DFT results

formula; symmetry; system; method; result; experiment
rhombohedral Ga2In5Sb7; R3m; -; PBEsol; "lattice constant a 4.534 Å; lattice constant c 77.69 Å; density 5.640 g/cm³; mean distance to the nearest neighbour 2.754 Å"; -
FeAsS; P21/c; -3% biaxial strain in the (100) plane; LDA; "lattice constant a 5.666 Å; lattice constant b 5.393 Å; lattice constant c 5.484 Å; density 6.936 g/cm³; mean distance to the nearest neighbour 2.164 Å; shortest distance from As to its first shell of neighbours 2.278 Å"; "FeAsS (P21/c): a = 5.761, b = 5.684, c = 5.767 Å (single crystal, 298 K, single-crystal X-ray diffraction, on the paper's own axes); unstrained FeAsS (arsenopyrite, P21/c): density = 6 g/cm³ (given as specific gravity)"
trigonal RuS8Ta4; P-3m1; (0001) plane strained biaxially by +1.5%; PBE+D3(BJ); "lattice constant a 3.374 Å; lattice constant c 23.38 Å; density 7.792 g/cm³; mean distance to the nearest neighbour 2.460 Å; shortest distance from Ru to its first shell of neighbours 2.386 Å; longest distance from Ru to its first shell of neighbours 2.386 Å"; -
fluorite-type CoSi2; Fm-3m; -1% biaxial strain in the (111) plane; r²SCAN; "lattice constant a 5.292 Å; density 5.159 g/cm³; mean distance to the nearest neighbour 2.288 Å; shortest distance from Co to its first shell of neighbours 2.288 Å; longest distance from Co to its first shell of neighbours 2.302 Å; strain normal to the (111) plane 0.805 %"; unstrained CoSi2 (fluorite, Fm-3m): a = 5.36 Å (298 K), density = 4.94 g/cm³ (pycnometry)
monoclinic CN2Ti3; C2/m; (001) plane strained biaxially by -3%; PBEsol; "lattice constant a 15.09 Å; lattice constant b 2.906 Å; lattice constant c 5.255 Å; density 5.584 g/cm³; mean distance to the nearest neighbour 2.081 Å; shortest distance from C to its first shell of neighbours 2.076 Å"; -
orthorhombic CCu3Se; Pmmm; +1% [100] uniaxial strain; PBE; "lattice constant a 2.818 Å; lattice constant b 3.833 Å; lattice constant c 6.482 Å; density 6.679 g/cm³; mean distance to the nearest neighbour 2.096 Å; shortest distance from Cu to its first shell of neighbours 1.916 Å"; -
monoclinic AsBi4BrO4; C2/m; pressure: 2 GPa; PBE; "lattice constant a 12.78 Å; lattice constant b 3.898 Å; lattice constant c 8.029 Å; density 9.086 g/cm³; mean distance to the nearest neighbour 2.443 Å; shortest distance from Bi to its first shell of neighbours 2.233 Å"; -
rhombohedral N5Ti4Zr; R-3m; (10-10) plane strained biaxially by +1.6%; PBE; "lattice constant a 3.046 Å; lattice constant c 38.05 Å; density 5.674 g/cm³; mean distance to the nearest neighbour 2.147 Å; shortest distance from Zr to its first shell of neighbours 2.265 Å; longest distance from Zr to its first shell of neighbours 2.280 Å"; -